{"formula": "Fe7Ga", "sg": "Fm-3m", "xc": "HSE06", "net magnetic moment μ [μ_B/atom]": 2.59}
{"formula": "SrMg₅", "sg": "P6/mmm, hexagonal", "xc": "PBEsol", "volume per atom [Å³/atom]": 27.3}
{"formula": "Sc₃GaInN₅", "sg": "Imm2, orthorhombic", "xc": "r²SCAN", "computed bandgap [eV]": 1.41}
{"formula": "SrCaZn2Te2O10", "sg": "C2", "xc": "AM05+U", "electron effective mass [m₀]": 0.37}
{"formula": "CaSn2S3", "sg": "P-3m1", "xc": "PET-MAD-S 1.6 (machine-learned potential)", "Hill shear modulus [GPa]": 31.70, "Hill-averaged Young's modulus [GPa]": 80.65, "single-crystal elastic constant C11 [GPa]": 94.93, "single-crystal elastic constant C12 [GPa]": 32.32, "single-crystal elastic constant C13 [GPa]": 45.80, "single-crystal elastic constant C33 [GPa]": 94.11}
{"formula": "InAl₃As₂Sb₂", "sg": "R3m, rhombohedral", "case": "on the lattice of InAl3P2Sb2", "xc": "PBEsol", "computed bandgap [eV]": 0.57}
{"formula": "TiV₃Ru₄", "sg": "P4/mmm, tetragonal", "xc": "r²SCAN", "N(E) within ~0.2 eV of EF [states/eV per atom]": 1.259}
{"formula": "ScNbO4", "sg": "Cmc21", "case": "+2.4% biaxial strain in the (001) plane, other dimensions held", "xc": "r²SCAN", "strain energy Es [meV atom⁻¹]": 13.48, "average in-plane stress (σxx + σyy)/2 (tensile > 0) [GPa]": 6.833}
{"formula": "Nb₅VC₆", "sg": "P-3m1, trigonal", "xc": "rVV10", "N(E) within ~0.4 eV of EF [states/eV per atom]": 0.419}
{"formula": "ScAlB₄", "sg": "Pmmm, orthorhombic", "xc": "r²SCAN", "compression modulus [GPa]": 200}
{"formula": "Al₄Si₄As₃P", "sg": "Cm, monoclinic", "xc": "r²SCAN", "average high-frequency dielectric constant": 9.452, "orientationally averaged refractive index in the long-wavelength limit": 3.075}
{"formula": "W₄Al₃", "sg": "I4/mmm, tetragonal", "xc": "r²SCAN", "N(E) within ~0.2 eV of EF [states/eV per atom]": 0.449}
{"formula": "TiNbAl2", "sg": "Pmn21", "xc": "r²SCAN", "E_f [eV atom⁻¹]": -0.38}
{"formula": "Cd₂SnS₃", "sg": "Immm, orthorhombic", "xc": "PET-MAD-S 1.6 (machine-learned potential)", "E_f [eV atom⁻¹]": -0.63}
{"formula": "Li₂TlAsS₄", "sg": "I-42m, tetragonal", "xc": "PET-MAD-S 1.6 (machine-learned potential)", "volume per atom [Å³/atom]": 22.7}
{"formula": "fluorine (F)", "sg": "C2/m, monoclinic", "xc": "rVV10", "remark": "without LO-TO splitting", "highest phonon wavenumber at q = 0 (without LO–TO splitting) [1/cm]": 906}
{"formula": "RePt₃", "sg": "I4/mmm, tetragonal", "xc": "r²SCAN+SOC", "E_f [eV atom⁻¹]": -0.01}
{"formula": "Y₄AsP₂Te", "sg": "Cmmm, orthorhombic", "xc": "PBEsol", "E_f [eV atom⁻¹]": -1.60}
{"formula": "VW₂C₂", "sg": "Immm, orthorhombic", "xc": "PBEsol", "N(E) within ~0.2 eV of EF [states/eV per atom]": 0.446, "Hill shear modulus [GPa]": 171.4, "Hill-averaged Young's modulus [GPa]": 433.3, "Poisson's ratio (Hill)": 0.264, "polycrystalline longitudinal elastic wave velocity vl [km/s]": 6.317, "transverse sound velocity vt of the polycrystalline aggregate [km/s]": 3.579}
{"formula": "Ta₂Pb", "sg": "I4/mmm, tetragonal", "case": "-2.4% biaxial strain in the (110) plane", "xc": "LDA", "lowest zone-centre optic mode frequency (negative when imaginary) [1/cm]": 117.3}
{"formula": "InGaAl₂N₄", "sg": "P3m1, trigonal", "xc": "SCAN+rVV10", "E_f [eV atom⁻¹]": -0.98}
{"formula": "ZrSi₃C₄", "sg": "R3m, rhombohedral", "case": "on the lattice of TiSi3C4", "xc": "r²SCAN", "mean distance to the closest neighbouring atom [Å]": 1.876, "average distance from the Zr site to its 4 nearest neighbors [Å]": 2.086}
{"formula": "Li₂LaYTe₄", "sg": "P2/m, monoclinic", "xc": "r²SCAN", "total (electronic + ionic) dielectric constant": 22.8}
{"formula": "BaSrTe₂", "sg": "P4/mmm, tetragonal", "xc": "PBEsol", "volume per atom [Å³/atom]": 39.2}
{"formula": "In₃GaAs₄", "sg": "Amm2, orthorhombic", "xc": "r²SCAN+D3(BJ)", "remark": "doubtful: it includes the strain energy of another functional's geometry", "ΔH_mix relative to InAs (P42/mnm) and GaAs (P42/mnm) [meV atom⁻¹]": 18.24}
{"formula": "ScSb3Se6", "sg": "R3m", "xc": "GW (G0W0 from PBEsol)", "computed minimum direct band gap [eV]": 0.566}
{"formula": "Y2CoNiSe6", "sg": "R-3", "xc": "HSE06", "N(E) within ~0.4 eV of EF [states/eV per atom]": 0.343, "largest normal-mode wavenumber at the simulation cell's Brillouin-zone center [1/cm]": 239.8}
{"formula": "Ta₂NbSn₃Se₆", "sg": "P-62m, hexagonal", "xc": "MACE-MPA-0 (machine-learned potential)", "Hill shear modulus [GPa]": 22.54, "Hill-averaged Young's modulus [GPa]": 60.14, "largest normal-mode wavenumber at the simulation cell's Brillouin-zone center [1/cm]": 276.1, "ΔH_mix relative to TaSnSe₂ (P-6m2) and NbSnSe₂ (P-6m2) [meV atom⁻¹]": -1.448, "Poisson's ratio (Hill)": 0.334}
{"formula": "In2AlP3", "sg": "Cmc21", "xc": "HSEsol", "computed bandgap [eV]": 2.15}
{"formula": "WZ indium phosphide", "case": "-0.75% uniaxial strain along [1-100]", "xc": "r²SCAN0", "computed minimum direct band gap [eV]": 2.436, "strain energy Es [meV atom⁻¹]": 0.459, "tension-positive uniaxial stress [GPa]": -0.765, "measured": "InP (P63mc): band gap = 1.42 eV (nanostructure, 300 K, photoluminescence)"}
{"formula": "Sc₂Pd₂Zn", "sg": "C2/m, monoclinic", "xc": "HISS", "volume per atom [Å³/atom]": 18.2}
{"formula": "RuRhPbO₆", "sg": "P312, trigonal", "case": "at 8 GPa", "xc": "r²SCAN", "net magnetic moment μ [μ_B/atom]": 0.33}